1. CuAs2O4 [P42/mbc]: LAK net moment 0.14 μB per atom [measured: net moment 0.15 μB/atom (at 1.85 K, by SQUID magnetometry, on randomly oriented crystals)]
2. BaZnF4 [No. 36]: r2SCAN meta-GGA electronic permittivity 2.41
3. rock-salt RbBr [Fm-3m]: r²SCAN+D3 volume 40.5 Å³ per atom [measured: volume 40.65 Å³/atom (diffraction)]
4. Ca4PrO(BO3)3 [Cm]: HSE06+D3 (remark: of the electrons alone, at long wavelengths) refractive index 1.71, birefringence 0.0328
5. C15 NbCr2: SCAN bulk modulus 248 GPa [measured: bulk modulus 229.4 GPa (experiment quoted from Chu et al. 1995)]
6. palmierite-type Sr3(PO4)2: LAK volume 13.0 Å³ per atom [measured: volume 12.69 Å³/atom (diffraction)]
7. Ni2SiO4 spinel: revPBE energy of formation -1.36 eV per atom [measured: formation enthalpy -1390 kJ/mol (powder, 298.15 K)]
8. rock-salt YbS: PBE0 bulk modulus 58 GPa [measured: bulk modulus 72 GPa]
9. rock-salt NaBr, using the r2SCAN-rVV10 relaxed structure: CAM-B3LYP theoretical band gap 8.31 eV [measured: band gap 7.1 eV]
10. KI [Fm-3m]: r2SCAN meta-GGA lattice constant a 7.093 Å [measured: a = 7.07 Å (298 K)]
11. SrAuSi3 [I4mm]: PBE+D3 lattice constant a 4.379 Å, lattice constant c 9.882 Å [measured: a = 4.409, c = 9.947 Å]
12. MgFe2O4 [No. 74]: vdW-DF3-opt2 lattice constant a 5.859 Å, lattice constant b 5.963 Å, lattice constant c 8.264 Å
13. Hg7InS6Cl5 [No. 2]: revPBE+D3 volume 25.0 Å³ per atom [measured: volume 25.02 Å³/atom (293 K, diffraction)]
14. AuCl3 [No. 14]: BEEF-vdW, with its ensemble's spread energy of formation -0.39 eV per atom [measured: formation enthalpy -118 kJ/mol (monoclinic, 298.15 K)]
15. KF [No. 225], using the r²SCAN-relaxed structure: DFT (PBEsol) (remark: on the structure from r²SCAN) electronic permittivity 2.02 [measured: electronic permittivity 1.85]
16. CsSbS2 [No. 14]: RPBE energy of formation -0.73 eV per atom